compound; symmetry; case; functional; remark; result; expt.
WTaSe4; P-6m2; -; RPBE; -; average DOS within approximately ±0.4 eV of the Fermi level 0.362 states/eV per atom; -
Co6NbTa; P4/mmm; neutral cobalt vacancy defect (Vac_Co) (next to 8 Co and 4 Nb), 32-atom host supercell; PBE; -; average DOS within approximately ±0.4 eV of the Fermi level 1.123 states/eV per atom; -
AuNa2; I4/mcm; cadmium atom occupying a sodium lattice site (Cd_Na), substitution level 1/16; PBE; -; average DOS within approximately ±0.4 eV of the Fermi level 0.297 states/eV per atom; -
Rb; Im-3m; -; optB88-vdW; -; "average DOS within approximately ±0.4 eV of the Fermi level 0.778 states/eV per atom; polarization-averaged intraband plasma energy 4.285 eV; product of resistivity and electron mean free path, averaged over directions 21.56 10⁻¹⁶ Ω m²"; plasma energy = 3.65 eV (from optical plasma edge, core polarisation neglected)
diamond-cubic Ge; Fd-3m; Ga substituting for Ge, 1 in 32; PBEsol; -; average DOS within approximately ±0.4 eV of the Fermi level 0.144 states/eV per atom; -
Co7Ti4Ge6; Im-3m; gold atom occupying a cobalt lattice site (Au_Co) (4-fold site), 7.14% Au doping; PBE; doubtful; "average DOS within approximately ±0.4 eV of the Fermi level 0.736 states/eV per atom; spin polarisation near the Fermi level 7.70 %"; -
Hf6ZrTiN8; Cm; -; PBE; -; "average DOS within approximately ±0.4 eV of the Fermi level 0.279 states/eV per atom; alloy formation enthalpy from the Imm2 parent compounds Hf3ZrN4 and Hf3TiN4 2.598 meV atom⁻¹"; -
GeSi2C2Sn; P3m1; neutral tin vacancy defect (Vac_Sn), 24-atom host supercell; PBEsol; -; average DOS within approximately ±0.4 eV of the Fermi level 0.239 states/eV per atom; -
HfZr4C2N3; Cm; -; PBE; -; average DOS within approximately ±0.4 eV of the Fermi level 0.238 states/eV per atom; -
Co2P; I4/mmm; at a (001) biaxial strain of +1.5%; PBEsol; -; average DOS within approximately ±0.4 eV of the Fermi level 0.626 states/eV per atom; -
Nb2TaN3; P-6m2; -; LAK; -; average DOS within approximately ±0.4 eV of the Fermi level 0.066 states/eV per atom; -
CuRh2Se4; I41/amd; neutral Se vacancy, 28-atom cell; PBEsol; -; average DOS within approximately ±0.4 eV of the Fermi level 0.427 states/eV per atom; -
AgAu2; Immm; neutral gold vacancy defect (Vac_Au), 27-atom host supercell; PBE; -; average DOS within approximately ±0.4 eV of the Fermi level 0.239 states/eV per atom; -
PdS2; Pbca; -; r2SCAN+D3(BJ); doubtful; average DOS within approximately ±0.4 eV of the Fermi level 0.168 states/eV per atom; -
FeO; Fm-3m; -; LDA; -; "average DOS within approximately ±0.4 eV of the Fermi level 0.708 states/eV per atom; spin polarisation near the Fermi level -96.61 %; largest single-site spin moment (m_max) 3.698 μ_B"; ordered moment = 4.03 μB (for Fe, for the composition Fe₀.₉₉O, at 8 K, by neutron diffraction, on a powder)
Ti3Sb; Pm-3n; P substituting for Sb, 25% P; optB88-vdW; -; average DOS within approximately ±0.4 eV of the Fermi level 1.268 states/eV per atom; -
PtSeTe; P3m1; neutral selenium on the platinum site (Se_Pt), 27-atom host supercell; PBE; -; average DOS within approximately ±0.4 eV of the Fermi level 0.333 states/eV per atom; -
D022 NbAl3; I4/mmm; Zr substituting for Nb, 1 in 9; LDA; -; average DOS within approximately ±0.4 eV of the Fermi level 0.191 states/eV per atom; -
B1 NbC; -; neutral niobium vacancy defect (Vac_Nb), 32-atom host supercell; WC; -; average DOS within approximately ±0.4 eV of the Fermi level 0.351 states/eV per atom; -
Pt2Pd2GeSi3; Pm; Ga substituting for Ge, 1 in 4; r²SCAN; -; average DOS within approximately ±0.4 eV of the Fermi level 0.239 states/eV per atom; -
monoclinic CoSb2; -; -; PBE; -; average DOS within approximately ±0.4 eV of the Fermi level 0.264 states/eV per atom; -
HfSTe; P3m1; neutral tellurium vacancy defect (Vac_Te) (site 4 of 4), 36-atom host supercell; PBEsol; -; average DOS within approximately ±0.4 eV of the Fermi level 0.354 states/eV per atom; -
MnCrO4; Cmmm; -; PW91; -; "average DOS within approximately ±0.4 eV of the Fermi level 0.330 states/eV per atom; spin polarisation near the Fermi level -66.77 %; largest single-site spin moment (m_max) 2.459 μ_B"; -
CuPtAsS2; Cmc21; neutral sulfur vacancy defect (Vac_S) (next to 2 Cu and 2 Pt), 30-atom host supercell; r²SCAN; doubtful: the average over energy may be far from the value at the Fermi level itself, and can even change the other way; average DOS within approximately ±0.4 eV of the Fermi level 0.214 states/eV per atom; -